Within rev-vdW-DF2, BeAl (#187) (external pressure of 4 GPa) is found to have an average volume per atom of 12 A^3/atom.
HfZrSi₂O₈ (#38) (external pressure of 1.5 GPa) was studied in PET-OMat-S+D3(BJ) (machine-learned potential), where its average volume per atom equals 11 A^3/atom.
Within rigid-ion Morse (force field), ordered Sn₀.₅Si₀.₅O₂ (#65) (under biaxial strain of -1.5% in the (100) plane) is found to have an average volume per atom of 10 A^3/atom.
Within PBE+D3, monteponite (cadmium oxide) is found to have an average volume per atom of 14 A^3/atom. When it is measured, the volume is 12.94 Å³/atom (diffraction).